BrI3Zn [Fddd] | PBE | average volume per atom: 126.8 Å³/atom
Ag4MgSnTe4 [Cm] | HSEsol | average volume per atom: 26.3 Å³/atom
BrCl8P [Imm2] | r2SCAN+D4 | average volume per atom: 32.7 Å³/atom
BEuGaS4 [P2] | r2SCAN | average volume per atom: 20.6 Å³/atom
H2NiO4Ru [Fdd2] | r2SCAN+U | average volume per atom: 8.2 Å³/atom
B2 PrZn | r2SCAN | average volume per atom: 25.3 Å³/atom [experiment: volume = 25.16 Å³/atom (diffraction)]
NaO6TiV2 [C2/m] | r2SCAN+U | average volume per atom: 11.3 Å³/atom
In5NaSe8 [F-43m] | r2SCAN+rVV10 | average volume per atom: 26.8 Å³/atom
Be3Cs2S4 [C222] | PBE | average volume per atom: 21.9 Å³/atom
AgGaSSe [I2_12_12_1] | PBE | average volume per atom: 23.8 Å³/atom
PbFe2Se4 [I422] | r2SCAN+rVV10 | average volume per atom: 24.9 Å³/atom
CsPt2O4 [I41/a] | PBEsol | average volume per atom: 16.9 Å³/atom
BaKO4Ru [P4/nmm] | r2SCAN | average volume per atom: 14.9 Å³/atom
Cl6TlW [P4_2/mmc] | r2SCAN+U+rVV10 | average volume per atom: 28.8 Å³/atom
MnFe3Ge2 [P-3m1] | r2SCAN+rVV10 | average volume per atom: 12.2 Å³/atom
Cs2NiO3 [C2/c] | r2SCAN | average volume per atom: 24.7 Å³/atom
AlB2Mn6 [I4/mcm] | r2SCAN | average volume per atom: 11.0 Å³/atom
1T-HfS2 [P-3m1] | r2SCAN+D4 | average volume per atom: 22.8 Å³/atom
LiTe2Y [R-3m] | r2SCAN+rVV10 | average volume per atom: 28.5 Å³/atom
pyrite-type CdO2 | r2SCAN | average volume per atom: 12.5 Å³/atom
Ag4Cr3K2O12 [P1], without spin polarization | r2SCAN+U | average volume per atom: 15.8 Å³/atom
B4BeN4O [R3m] | r2SCAN | average volume per atom: 6.1 Å³/atom
MnNbO6Pb2 [Cm] | r2SCAN+rVV10 | average volume per atom: 12.8 Å³/atom
CrO8VY2 [F222] | r2SCAN+U | average volume per atom: 13.2 Å³/atom